When WMo<sub>2</sub>MnB<sub>4</sub> (space group #38) is calculated with r2SCAN, the volume is 10.0 Å^3/atom.
We ran r²SCAN+U on vanadium oxydifluoride (space group #9) and found that its volume is 12.6 Å^3/atom.
When α-manganese(II,III) oxide is calculated with r²SCAN+U, the volume is 11.3 Å^3/atom. In the lab, it shows a volume of 11.16 Å³/atom (diffraction).
When SnS2 (space group I-42d) is calculated with r2SCAN, the volume is 29.0 Å^3/atom.
When CdSnAsP (space group #24) is calculated with r²SCAN+rVV10, the volume is 26.5 Å^3/atom.
We ran r²SCAN+rVV10 on V<sub>5</sub>GaC<sub>2</sub> (space group #194) and found that its volume is 11.6 Å^3/atom.
When SnGe<sub>2</sub>O<sub>6</sub> (space group #60) is calculated with r2SCAN, the volume is 10.0 Å^3/atom.
We ran r2SCAN on Y2Co17 (space group R-3m) and found that its volume is 12.6 Å^3/atom.
When FeSbTe (space group #14) is calculated with rev-vdW-DF2, the volume is 20.4 Å^3/atom.
We ran r2SCAN on HfZr<sub>3</sub>C<sub>4</sub> (space group #166) and found that its volume is 12.9 Å^3/atom.
When Fe<sub>2</sub>Be (space group #140) is calculated with r2SCAN, the volume is 10.2 Å^3/atom.
When MgZn3Te4 (space group I-42m) is calculated with r2SCAN, the volume is 29.8 Å^3/atom.
We ran r2SCAN on RbCu<sub>2</sub>TaSe<sub>4</sub> (space group #40) and found that its volume is 27.0 Å^3/atom. In the lab, it shows a volume of 26.66 Å³/atom (diffraction).
We ran PBEsol on In<sub>2</sub>AlN<sub>3</sub> (space group #36) and found that its volume is 13.6 Å^3/atom.
We ran r2SCAN on CaCuSi<sub>2</sub> (space group #11) and found that its volume is 17.6 Å^3/atom.
We ran r²SCAN+U on In3VO6 (space group Ia-3) and found that its volume is 12.4 Å^3/atom.
When Cu<sub>4</sub>TeS<sub>3</sub> (space group #31) is calculated with r2SCAN, the volume is 18.9 Å^3/atom.
We ran r²SCAN0 on AlSiO<sub>3</sub> (space group #162) and found that its volume is 10.6 Å^3/atom.
When Ca<sub>3</sub>UN<sub>4</sub> (space group #139) is calculated with HSE06, the volume is 14.6 Å^3/atom.
When calcium pyroniobate (space group #227) is calculated with HSE06, the volume is 12.8 Å^3/atom. Experiment gives it a volume of 12.56 Å³/atom (diffraction).
We ran r2SCAN on Ti<sub>3</sub>Sn<sub>7</sub>O<sub>20</sub> (space group #65) and found that its volume is 11.6 Å^3/atom.
When Zr<sub>2</sub>SnN (space group #194) is calculated with PBEsol, the volume is 16.9 Å^3/atom.
We ran r2SCAN on Li2SnSe3 (space group Cc) and found that its volume is 25.8 Å^3/atom. In experiments on Li2SnSe3 (Cc), the volume is 25.08 Å³/atom (173 K, diffraction).
We ran HSE06 on Mg<sub>2</sub>Te<sub>3</sub>O<sub>8</sub> (space group #15) and found that its volume is 14.8 Å^3/atom.